crystal	space group	case	method	remark	result	lab value
Y2ScIrCl3	P21/m	-	PBEsol	-	calculated energy band gap 0.00 eV	-
KTlTe2	I4/mcm	-	r2SCAN with spin-orbit coupling	-	r2SCAN+SOC band gap 0.13 eV	-
Mo<sub>2</sub>Sb<sub>3</sub>O<sub>9</sub>(BO<sub>3</sub>)	P1	-	r²SCAN	-	density ρ 4.60 g cm⁻³; ΔE vs. competing phases 56 meV atom⁻¹; cohesive energy E<sub>c</sub> 5.12 eV/atom	-
calcite-type AlBO<sub>3</sub>	-	-	an independent-particle absorption spectrum (r2SCAN, shifted to HSE06's gap)	by direct transitions alone, 0.59 eV above the indirect gap	photon energy at α = 1 × 10⁴ cm⁻¹ 8.54 eV	-
NaSc₄Se₅ (sodium scandium selenide)	P6₃/mmc	-	r2SCAN+rVV10	-	magnetic moment per atom 0.00 μB/atom	-
Al3AsO6	P-3	-	r2SCAN+D4	-	lowest Γ-point optical vibrational wavenumber 102 1/cm; highest zone-centre phonon wavenumber with the longitudinal-optical (LO) correction 874 1/cm; smallest eigenvalue of the total (electronic + ionic) static dielectric tensor 6.64	-
SrCa<sub>2</sub>I<sub>6</sub>	C2/m	temperature: 300	r2SCAN+rVV10	-	largest eigenvalue of κ<sub>lat</sub> (r2SCAN, phonon BTE, T = 300 K) 0.65 W/m-K; Tr(κ<sub>L</sub>)/3 of the isotopically pure material at 300 K (BTE, r2SCAN functional) 0.54 W/m-K; r2SCAN BTE 4ph share of heat-carrying phonon scattering at T = 300 K 24 %; MFP below which phonons contribute 50% of κ<sub>lat</sub> at 300 K (r²SCAN, BTE) 7.6 nm	-
SrPbS<sub>2</sub>	I4<sub>1</sub>/amd	-	an optimally tuned hybrid with spin-orbit coupling	-	calculated energy band gap 1.66 eV	-
NaZnNb<sub>3</sub>O<sub>9</sub>	Cc	-	r²SCAN	-	volume per atom 12.0 A^3/atom	-
RbRh<sub>2</sub>As<sub>2</sub>	I4/mmm	-	r2SCAN+rVV10	-	magnetic moment per atom 0.00 μB/atom	-
HgHfO<sub>3</sub>	R-3c	-	r²SCAN	-	K<sub>0</sub> 190 GPa	-
KNa(BH4)2	R-3m	-	HSE06	-	calculated energy band gap 7.19 eV	-
ScAu2	I4/mmm	-	r2SCAN, for the best-conducting or the mean polarisation	above a zero of ε1 at 1.03 eV that is too damped to count	lowest plasmon energy for the electric field along the most conductive direction or averaged over directions 11.41 eV	-
CaZn<sub>2</sub>	Imma	-	r2SCAN+rVV10	-	density ρ 4.66 g cm⁻³; ΔE vs. competing phases -34 meV atom⁻¹; cohesive energy E<sub>c</sub> 2.17 eV/atom; DOS(E<sub>F</sub>) 0.46 per eV per atom	-
alpha-GeTe	-	-	r2SCAN+rVV10	-	average electron effective mass 0.18 m_e	-
TmZn2	Imma	-	r²SCAN	-	density ρ 8.80 g cm⁻³; ΔE vs. competing phases -47 meV atom⁻¹; DOS(E<sub>F</sub>) 0.48 per eV per atom	-
PdBi<sub>2</sub>	Pa-3	-	anisotropic Eliashberg theory in PBEsol	-	superconducting transition temperature from anisotropic Eliashberg theory 0.3 K	PdBi2 (monoclinic, α): superconducting temperature 1.7 K
SbF3	Aea2	-	PBE0	-	volume per atom 17.9 A^3/atom	SbF3 (Ama2): volume 16.76 Å³/atom (diffraction)
NaHg<sub>2</sub>	P6/mmm	-	r²SCAN	-	electrical resistivity of a square nanowire 8 nm wide at 300 K (r2SCAN) 30.0 uOhm cm	-
BaGeN<sub>2</sub>	Cmce	-	an optimally tuned hybrid (PBE-based, with a spin-orbit correction)	-	calculated E<sub>g</sub>,dir − E<sub>g</sub>,fund (OT hybrid functional) 0.00 eV	-
Li<sub>2</sub>PtO<sub>2</sub>	Immm	-	PBEsol	-	magnetic moment per atom 0.00 μB/atom	-
Ti<sub>2</sub>O<sub>3</sub>F	P4/mmm	-	r²SCAN	-	ΔE<sub>f</sub> -3.30 eV/atom	-
(NO)(BF4)	Cm	-	optB86b-vdW	-	volume per atom 13.1 A^3/atom	-
SrCaTl<sub>14</sub>	P4mm	-	PBEsol, quasi-harmonic to first order	-	mean linear thermal expansivity at 300 K calculated with the PBEsol functional 31.8 ×10⁻⁶ K⁻¹; mode-averaged Grüneisen parameter at 300 K calculated with the PBEsol functional 2.32; PBEsol thermal pressure coefficient at 300 K 3.41 MPa/K	-
3R-CuScO<sub>2</sub>	-	temperature: 300, grain: 20	Boltzmann equation in r2SCAN	-	directionally averaged lattice thermal conductivity κ<sub>L</sub> at 300 K from the r2SCAN phonon BTE 23.11 W/m-K; lowest directional κ<sub>L</sub> at 300 K (r2SCAN, phonon BTE) 19.44 W/m-K; ratio of maximum to minimum directional lattice thermal conductivity at 300 K from the Boltzmann transport equation with the r2SCAN functional 1.57; ⟨Γ/ω⟩ (phonon BTE, r2SCAN, 300 K) 1.6 %; off-diagonal share of the lattice thermal conductivity at 300 K from r2SCAN Boltzmann transport 1 %; κ<sub>L</sub> (r2SCAN, T = 300 K, grain size 20 nm) 7.4 W/m-K	-
KAg<sub>3</sub>S<sub>2</sub>	P-3m1	-	HSE06	-	calculated direct gap E<sub>g</sub>^dir 2.99 eV	-
TlLaGeCl6	P3	-	r2SCAN+rVV10	-	lowest Γ-point optical vibrational wavenumber 21 1/cm; highest zone-centre phonon wavenumber with the longitudinal-optical (LO) correction 301 1/cm; average frequency of the IR-active modes 48 1/cm	-
KBH4	R3m	-	r2SCAN, of the electrons alone, at long wavelengths	-	real part of the refractive index 1.437; birefringence 0.002	KBH4 (cubic, Fm-3m): refractive index 1.494 (at 589 nm, 298 K)
cristobalite-type PON	I2<sub>1</sub>2<sub>1</sub>2<sub>1</sub>	-	crystal optics for second-harmonic generation (r2SCAN's bands, shifted to HSE06's gap)	-	min. phase-matched λ<sub>2ω</sub> 195 nm; 532 nm birefringence 0.134; walk-off angle along the optimal phase-matching direction at 532 nm 2.5 deg	-
InSnTe	R-3m	-	r2SCAN+rVV10	-	magnetic moment per atom 0.00 μB/atom	-
BaMoO<sub>4</sub>	P-6	-	r²SCAN	-	ΔE<sub>f</sub> -2.60 eV/atom	BaMoO4 (I41/a): formation enthalpy -373.8 kcal/mol (298 K)
Na<sub>3</sub>AsS<sub>4</sub>	Cmc2<sub>1</sub>	-	r²SCAN	-	ε<sub>s</sub> 6.6	-